Our DFT code (PBEsol) gives Al2O3: α-Al2O3 with 2 C, 1 O and 1 Si added, and 3 Al removed, in charge state +1, structure 7f25e3 a total energy change from the initial state of -9.08 eV.
r2SCAN meta-GGA gives half-Heusler LuNiSb an atomic volume of 20 Å^3/atom. In the lab, it shows a volume of 20.04 Å³/atom (diffraction).
r2SCAN meta-GGA gives MgTiF6 in R-3 an EST (hole) of 1.78 eV and a separation between the STH level and the top of the valence band of 4.17 eV.
r2SCAN meta-GGA gives PrCoSi in P4/nmm an E_f of -0.6 eV/atom.
r2SCAN meta-GGA predicts that orthorhombic TiNiSi in Pnma has a calculated band gap of 0.0 eV.
r2SCAN meta-GGA gives BaBr2·H2O in P21/m an E_f of -1.8 eV/atom. When BaBr2(H2O) (Pnma) is measured, the formation enthalpy is -1067 kJ/mol, or -1.843 eV/atom (298.15 K).
VASP (RPBE) predicts that Pt-covered Rh(111) held at 160 °C under 100 Pa has a minimum site-exchange energy with the second layer of 0.28 eV, an O + H barrier height of 0.99 eV, an Ea(OH + H) of 0.56 eV and a log10 of the time to clean the surface in seconds of 0.13.
r2SCAN meta-GGA predicts that Cu2ZrGeS4 in Pm has a net spin moment of 0.0 μB/atom.
r2SCAN+rVV10 predicts that Pb2CdCl2F4 in I4/mmm has an E_f of -2.2 eV/atom.
r2SCAN meta-GGA predicts that Nd2Ni2In in Cmmm has an E_f of -0.5 eV/atom.
r2SCAN+rVV10 predicts that Ba3Se2F2 in I213 has a theoretical density of 5.31 g/cc, a decomposition energy (negative if stable) of 346 meV/atom and a cohesive energy (E_coh) of 4.81 eV/atom.
VASP (PBE) predicts that Si(111) terminated with 2/3 H and 1/3 Cl has a ΔE_graft of -0.220 eV per site, an ionisation potential of 5.21 eV and a vacuum level relative to the conduction band minimum of 4.63 eV.